Computed values

compound & symmetry & case & theory & remark & result & lab value \\
\hline
(100)-oriented LaScRhSi2 surface & I-4m2, #119 & 4.2 Å thick film & DFT-r2SCAN & - & average nearest-neighbor distance ⟨dNN⟩ 2.591 angstrom; separation of the film's two opposite outermost atomic planes 3.957 angstrom; minimum distance between any two atoms 2.415 angstrom & - \\
BaAlBO3F2 & P-62c, #190 & phosphorus replacing oxygen (PO), substituted fraction x = 1/18 & RS-DDH & doubtful & calculated largest gap near EF 4.067 eV & undoped BaAlBO3F2 (P-62c): optical gap = 7.52 eV (UV absorption edge) \\
Ca2PtGe2 & C2/m & Sn substituting for Ge (4-fold site), 1 in 12 & PET-MAD-S 1.6 (machine-learned potential) & - & energy of substitution 0.04 eV & - \\
Au2Ag3 & - & (0001) film, about 12 Å thick ({111} on the underlying cubic axes) & DFT-HSE06 & - & calculated energy gap 0.00 eV & - \\
Y2ScGa9 & P4/mmm, #123 & neutral vacant yttrium site (VY), pure-element reservoirs, 48-atom supercell & rev-vdW-DF2 & doubtful: it includes the strain energy of another functional's geometry & energy of formation 2.76 eV & - \\
scheelite-type YVO4 & I41/a & Ag substituting for Y, 1 in 4 & DFT-PBEsol & - & energy of substitution 11.64 eV & - \\
La3Ga3Al8 & Immm, #71 & lead replacing gallium (PbGa) (12-fold site), substituted fraction x = 1/9 & DFT-PBEsol & - & density of electronic states g(E) within roughly 0.4 eV on either side of the Fermi level 0.384 states/eV per atom & - \\
Ru2CoNi2Al3 & R3m & - & SevenNet-0 (machine-learned potential) & - & V/N 12.5 Å3/atom & - \\
MgScNi4 & F-43m, #216 & zinc replacing nickel (ZnNi), substituted fraction x = 1/16 & DFT-r2SCAN & - & a-axis lattice constant 6.814 angstrom; ⟨d⟩ from the doped site to its 6 NNs 2.417 angstrom; lattice volume change on a per-atom basis 1.263 % & - \\
(001)-oriented HfRhAl surface & Pnma, #62 & 11.2 Å thick film & DFT-PBEsol & - & density of electronic states g(E) within roughly 0.2 eV on either side of the Fermi level 0.585 states/eV per atom & - \\
Ba2ZrSnO6 & I4/mmm, #139 & - & r2SCAN+D3(BJ) & - & calculated largest gap near EF 4.891 eV; calculated gap between the highest occupied and lowest unoccupied levels 4.891 eV & BaZr0.5Sn0.5O3 (alloy, Pm-3m): band gap = 4.2 eV (UV-vis diffuse reflectance at room temperature) \\
Sn8Ge7Si & P1, #1 & - & vdW-DF-cx & doubtful & density of electronic states g(E) within roughly 0.4 eV on either side of the Fermi level 0.136 states/eV per atom & - \\
(100)-oriented BaAu4As2 surface & C2/m, #12 & 12.0 Å thick film & HISS & doubtful: it includes the strain energy of another functional's geometry & γ_surf 0.53 J/m2 & - \\
Ta2Ru & Cmcm, #63 & neutral tantalum-on-ruthenium antisite defect (TaRu), supercell of 36 atoms & DFT-PBEsol & - & density of electronic states g(E) within roughly 0.4 eV on either side of the Fermi level 0.692 states/eV per atom & - \\
HfPd5In4 & P4/mmm & (110) surface, 9.4 Å film & DFT-HSE06 & - & E_vac − EF 4.39 eV & - \\
FeCoPtNi5 & P4/mmm, #123 & neutral vacant iron site (VFe), pure-element reservoirs, 32-atom supercell & N12 & doubtful: it includes the strain energy of another functional's geometry & energy of formation 2.03 eV & - \\
BaPbF6 & R-3m & neutral H interstitial, 24-atom cell & PBEsol+D3 & - & net spin magnetic moment per cell 1 Bohr magnetons; maximum spin magnetic moment on a single atom 0.324 Bohr magnetons & - \\
Ta3Mo4Cr & P4/mmm, #123 & cobalt replacing chromium (CoCr), substituted fraction x = 1/4 & BEEF-vdW & - & density of electronic states g(E) within roughly 0.4 eV on either side of the Fermi level 0.657 states/eV per atom; spin polarization P close to the Fermi level 0.87 %; net spin magnetic moment per cell 1.718 Bohr magnetons; maximum spin magnetic moment on a single atom 1.361 Bohr magnetons & - \\
Y4Si3GeO14 & P21 & - & DFT-PBEsol & - & directionally averaged hole effective mass (harmonic mean) 3.201 m_e; polycrystalline shear modulus in the Voigt-Reuss-Hill approximation 63.88 GPa; polycrystalline Young's modulus (Hill) 168.0 GPa; highest zone-center phonon frequency of the computed cell 996.2 1/cm; mixing energy relative to Y2Ge2O7 and Y2Si2O7 in the P43212 structure 2.241 meV/atom; νH 0.315 & - \\
HfZr2TiO8 & C2/m, #12 & nitrogen replacing oxygen (NO) (next to 1 Hf and 2 Zr), substituted fraction x = 1/24 & DFT-r2SCAN & - & energy of substitution 5.58 eV & - \\
(100)-oriented NiSiSe surface & Pca21, #29 & 8.5 Å thick film & DFT-r2SCAN & - & γ_surf 0.79 J/m2 & - \\
geikielite (MgTiO3) & R-3, #148 & arsenic replacing oxygen (AsO), substituted fraction x = 1/24 & DFT-HSE06 & - & a-axis lattice constant 5.124 angstrom; cell length c 14.20 angstrom; ⟨d⟩ from the doped site to its 4 NNs 2.407 angstrom; lattice volume change on a per-atom basis 5.459 % & - \\
USb2O6 & C2/m & neutral O vacancy (next to 1 U), 36-atom cell & PBEsol+SOC & doubtful: the moment doesn't fit the electron count, so bands are partly filled on this k-mesh & net spin magnetic moment per cell 1.479 Bohr magnetons; maximum spin magnetic moment on a single atom 0.976 Bohr magnetons; max. abs. orbital moment on a single atom 1.391 Bohr magnetons & - \\
Ta3WSe8 & - & neutral vacant selenium site (VSe) (site 3 of 4) in a sheet, supercell of 36 atoms & DFT-r2SCAN & - & vertical distance between the top and bottom atoms 3.654 angstrom; average nearest-neighbor outward relaxation at the defect site -0.139 angstrom; maximum host-atom displacement Δr_max 0.270 angstrom & - \\